Calculated properties

formula & symmetry & system & functional & remark & result & experiment \\
\hline
ScNi4Au & F-43m & - & r²SCAN & - & density of states within about 0.4 eV of the Fermi energy 1.012 states/eV per atom & - \\
TaPtSe₄ & P3̄m1 & SL with (m, n) = (1, 1) & rev-vdW-DF2 & - & mean atomic volume 22 Å³/atom & - \\
LaCoSiP & P4/nmm & - & HSE06 & doubtful: the cells may be in different spin or electronic states, so their differences needn't come from the stated change & density of states within about 0.4 eV of the Fermi energy 0.327 states/eV per atom; electron spin polarization in an energy window around E_F 20.61 %; maximum atom-resolved spin moment 0.856 μ_B & - \\
ordered In₀.₇₅Ga₀.₂₅Te₀.₂₅Se₀.₂₅S₀.₅ & Pm & SL with (m, n) = (1, 1) & MS0 & doubtful: it includes the strain energy of another functional's geometry & formation energy -0.4 eV atom⁻¹ & - \\
ordered Hf₀.₅Ti₀.₅Te₂ & C2/m & - & r2SCAN+D3(BJ) & - & density of states within about 0.4 eV of the Fermi energy 0.378 states/eV per atom & - \\
CdSiO₃ & Pm3̄m & - & HSE06 & - & theoretical band-gap energy 2.5 eV & CdSiO3 (P21/c): band gap = 5.1 eV (powder, 10 K, synchrotron UV-VUV luminescence excitation edge) \\
V₂Ru₂CoNiPt₂ & Pmmm & SL with (m, n) = (2, 2) & r²SCAN & - & mean interatomic distance between cobalt and its 12 nearest neighbouring atoms 2.630 Å & - \\
TaPtSe3Te & P3m1 & - & rVV10 & - & mean atomic volume 24 Å³/atom & - \\